perovskite SrTiO3 with 1 Ba for Sr in 4 formula units, (111) film at -2% biaxial strain, space group Pm, pseudocubic axes a ≤ b ≤ c by PBEsol (remark: not checked against measurements; for one orientation of the dopants) → unit-cell edge length a 3.880 Å, cell parameter along the b axis 3.883 Å, c-axis lattice constant 3.883 Å, formula unit volume V_fu 58.45 Å^3, average bond angle at anions shared by neighboring octahedra 174.9 degrees, max. cell-angle deviation from 90° 1.3 degrees
wurtzite AlN with 4.17% B on the cation sublattice, (0001) thin film under +1% biaxial strain, one quasirandom Al46B2N48 supercell by r2SCAN (remark: not checked against measurements) → unit-cell edge length a 3.117 Å, c-axis lattice parameter 4.918 Å
TiP-type HfAs (P63/mmc) by r2SCAN → lattice parameter along the a axis 3.793 Å, c-axis lattice parameter 12.685 Å [experiment: a = 3.765, c = 12.672 Å (powder X-ray diffraction)]
wurtzite Al0.75Sc0.25N with compensating vacancies on 4.17% of the cation sites and compensating vacancies on 4.17% of the N sites, stress-free, one quasi-random Al34Sc12N46 cell by LDA → unit-cell edge length a 3.232 Å, c-axis lattice parameter 4.862 Å
wurtzite Al0.83Sc0.17N with 8.33% Lu on the cation sublattice, cell and ions relaxed to zero stress, single Al36Sc8Lu4N48 SQS cell by r²SCAN+rVV10 (remark: not checked against measurements) → unit-cell edge length a 3.235 Å, c-axis lattice parameter 5.021 Å
zinc blende GaN with Er on 16.7% of the cation sites, stress-free, one quasi-random Ga40Er8N48 cell by LDA (remark: not checked against measurements) → unit-cell edge length a 4.567 Å
rock salt Al0.67Sc0.33N with Be on 18.8% of the cation sites and compensating vacancies on 6.25% of the N sites, stress-free, one quasi-random Al23Sc16Be9N45 cell by r²SCAN+rVV10 (remark: not checked against measurements) → unit-cell edge length a 4.225 Å
polar orthorhombic (Pca21) Hf0.5Zr0.5O2 with C on 3.12% of the cation sites, stress-free, one quasi-random Zr16Hf15CO64 cell by PBEsol (remark: not checked against measurements) → unit-cell edge length a 5.242 Å, unit-cell edge b 5.041 Å, c-axis lattice parameter 5.060 Å